{"compound": "CaMgAl3", "space_group": "I-4m2", "method": "r2SCAN", "density [g cm⁻³]": 2.18, "ΔE vs. competing phases [meV per atom]": 23, "cohesive energy [eV atom⁻¹]": 3.12, "density of states at the Fermi level [per eV per atom]": 0.23}
{"compound": "Bi3TaO7", "space_group": "P-1", "method": "r2SCAN", "electronic dielectric permittivity εel (r2SCAN meta-GGA)": 5.41}
{"compound": "GaTiTaO6", "space_group": "P42nm", "method": "r²SCAN with the gap of HSE06, with independent particles", "extinction coefficient k of the film at 532 nm": 0.00, "thin-film refractive index (n) at λ = 532 nm": 2.30}
{"compound": "Be4Te3Se", "space_group": "P-4m2", "system": "temperature: 300, mass of: Se, mass: 127.6", "method": "Boltzmann equation in r²SCAN+rVV10, with Se's mass set to 127.6", "directionally averaged κL at room temperature from the r2SCAN phonon BTE with one element's mass altered [W m⁻¹ K⁻¹]": 47.52, "largest eigenvalue of κ_lat (r2SCAN, phonon BTE, T = 300 K, one element's mass altered) [W m⁻¹ K⁻¹]": 50.92, "κ_lat along the lowest-conductivity axis (T = 300 K, BTE, r²SCAN, mass of one atomic species changed) [W m⁻¹ K⁻¹]": 40.71, "ratio of κph along the most conductive direction to that along the least conductive at room temperature with one element assigned a different mass (Boltzmann transport, r²SCAN meta-GGA)": 1.25, "direction-averaged κL at room temperature without isotope scattering (r2SCAN phonon BTE, modified atomic mass for one element) [W m⁻¹ K⁻¹]": 66.47, "mean relative phonon linewidth at room temperature (BTE, r2SCAN, one element's mass changed) [%]": 0.40}
{"compound": "LaIn4", "space_group": "Cmmm", "method": "r2SCAN", "mean atomic volume [A^3/atom]": 27}
{"compound": "Ho5NiPb3", "space_group": "P63/mcm", "method": "r2SCAN", "B0 [GPa]": 65}
{"compound": "KTl(CN)4 (potassium tetracyanothallate(III))", "space_group": "I41/a", "method": "r2SCAN", "mean atomic volume [A^3/atom]": 21, "expt.": "volume = 21.34 Å³/atom (295 K, diffraction)"}
{"compound": "PbMn2Cl6", "space_group": "P-31m", "method": "r²SCAN+U+rVV10", "B0 [GPa]": 41}